At the PBE level, Cs2AuInBr6 [Fm-3m] shows a lattice parameter a of 11.17 Å, a crystallographic density D_x of 5.033 g/cm³, an average nearest-neighbor distance of 3.020 Å, a minimum first-shell distance around Cs of 3.951 Å and a distance from cesium to the furthest atom in its first coordination sphere of 3.951 Å. According to PBE, ordered Hg0.5Zn0.5Se0.5Te0.5 [R3m, No. 160] has a heat of formation of -0.32 eV atom⁻¹. At the PBE level, ZrMoN2 [P-6m2, No. 187] (+2% biaxial strain parallel to (10-10), zero out-of-plane strain) (remark: doubtful) shows an avg. Fermi velocity v_F of 2.363 10⁵ m/s. At the PBE level, Sr2Co6As5 [I4/mmm, No. 139] shows a heat of formation of -0.49 eV atom⁻¹. At the PBEsol level, ScInSi2O7 [C2, No. 5] (pressurized to 3 GPa) shows a lattice parameter a of 6.542 Å, a length of lattice vector b of 8.509 Å, a c-axis length of 4.699 Å, a crystallographic density D_x of 4.264 g/cm³, an average nearest-neighbor distance of 1.719 Å and a minimum first-shell distance around Sc of 2.065 Å. At the LDA (VWN) level, Ti6GaSb [P-6m2, No. 187] (pressurized to 2.5 GPa) shows a D(E) averaged from about 0.2 eV below to about 0.2 eV above E_F of 1.017 states/eV per atom. At the PBE level, TaIr2NiSi4 [Pm] shows a mean atomic volume of 14.3 Å^3/atom. At the LDA level, InAl2N2As [I-4m2, No. 119] (lattice fixed to that of GaAl2N2As) shows a D(E) averaged from about 0.2 eV below to about 0.2 eV above E_F of 0.157 states/eV per atom. According to MACE-MPA-0 (machine-learned potential), γ-HMnO2 (remark: not the ground state) has a mean atomic volume of 8.9 Å^3/atom. Experimentally, it has a volume of 8.45 Å³/atom (diffraction). At the PBE level, TiVO3 [R-3, No. 148] (+2% (0001) biaxial strain) (remark: not the ground state) shows a strain along the (0001) plane normal of -2.108 %. At the PBE level, ScAl3O6 [P-3m1, No. 164] (remark: without LO-TO splitting) shows a highest optical phonon frequency at Γ of 734 1/cm. At the GFN1-xTB (tight binding) level, In2PAs [Pmn21] (+1% uniaxial strain along [100]) shows an energy relative to the unstrained structure of 0.458 meV atom⁻¹ and an applied uniaxial stress (σ > 0 for tension) of 0.537 GPa.